With r²SCAN+SOC, we obtain for TaFe2Pt [P4/mmm] a net magnetic moment μ of 0.73 μB per atom.
Calculations on L12 FePt<sub>3</sub> [No. 221] with EAM (force field) (remark: not the ground state) yield a volume per atom of 13.9 Å^3/atom. When FePt3 (Pm-3m) is measured, the volume is 14.42 Å³/atom (diffraction).